Simulation summary

We ran MACE-MPA-0 (machine-learned potential) on ordered Sn0.25Si0.75C (space group P-43m, #215) (-0.8% uniaxial strain along [111]) and found that its energy relative to the unstrained structure is 0.823 meV atom⁻¹ and its uniaxial stress (tension positive) is -2.797 GPa.
When W3Ti2Si4 (space group C2/m, #12) (on the lattice of W3Zr2Si4) is calculated with r2SCAN, the electronic density of states near the Fermi level (within about 0.2 eV) is 0.537 states/eV per atom.
We ran PBEsol on ordered Ga0.5Al0.5P (space group P3m1, #156) (on the lattice of GaAlAs2) (remark: without LO-TO splitting) and found that its highest-frequency Γ mode without LO–TO splitting is 376 cm-1.
We ran MACE-MPA-0 (machine-learned potential) on LaScTa2O8 (space group Cm, #8) (-2% uniaxial strain along [100]) and found that its volume is 13.7 Å^3/atom.
When defect chalcopyrite ZnIn2Se4 is calculated with optB88-vdW, the calculated band gap is 0.98 eV. In the lab, it shows a band gap of 1.74 eV (thiogallate, 300 K, indirect, optical).
When CoTi (space group Pm-3m) is calculated with PBE, the electronic density of states near the Fermi level (within about 0.2 eV) is 0.908 states/eV per atom, the Fermi-surface average of v_F is 3.449 10⁵ m/s, the near-E_F spin polarization is 36.71 % and the highest spin moment of any atom is 0.894 μB.
When w-BN (space group P63mc) (+3% uniaxial strain along [0001], other dimensions held) is calculated with HSE06@PBE, the calculated lowest direct bandgap is 9.293 eV. In the lab, BN (hexagonal layered, P63/mmc) shows a smallest direct gap of 6.36 eV (film, 300 K, photocurrent excitation spectroscopy).
We ran HSE06@PBE on Mg2CdZnS4 (space group I-42m) and found that its calculated band gap is 3.28 eV.
We ran LDA on AlZnInO4 (space group R3m) and found that its calculated band gap is 1.89 eV.
When Hf2ZrTiO8 (space group Pm) (+4.5% biaxial strain in the (010) plane, other dimensions held) is calculated with PBE (remark: doubtful), the conduction-band effective mass is 5.94 m0.
We ran PET-OMAD-S (machine-learned potential) on ordered In0.25Ga0.25Al0.5N (space group P-42m, #111) (-0.5% biaxial strain in the (001) plane) and found that its volume is 11.8 Å^3/atom.
When YSc3O6 (space group R3) (+4.5% biaxial strain in the (11-20) plane, other dimensions held) is calculated with PBE, the mean distance to the closest neighbouring atom is 2.131 Å, the minimum first-shell distance around O is 2.089 Å and the maximum distance from O to its first-shell neighbors is 2.452 Å.
We ran PBE+rVV10L on ordered Co2Hf0.5Zr0.5Si2 (space group C2/m, #12) and found that its electronic density of states near the Fermi level (within about 0.2 eV) is 0.520 states/eV per atom.
When ScYN2 (space group P4/mmm) is calculated with LDA, the volume is 12.5 Å^3/atom.
When TaRuCo2 (space group P4/mmm, #123) is calculated with PBE, the volume is 13.0 Å^3/atom.
We ran MACE-MPA-0+D3(BJ) (machine-learned potential) on Al2NP (space group R3m, #160) and found that its shear modulus (VRH average) is 40.32 GPa, its isotropic Young's modulus in the Voigt–Reuss–Hill (VRH) scheme is 108.8 GPa, its elastic stiffness coefficient c11 is 168.3 GPa, its elastic stiffness coefficient c12 is 80.08 GPa, its elastic stiffness coefficient c13 is 85.16 GPa and its elastic stiffness coefficient c33 is 273.1 GPa.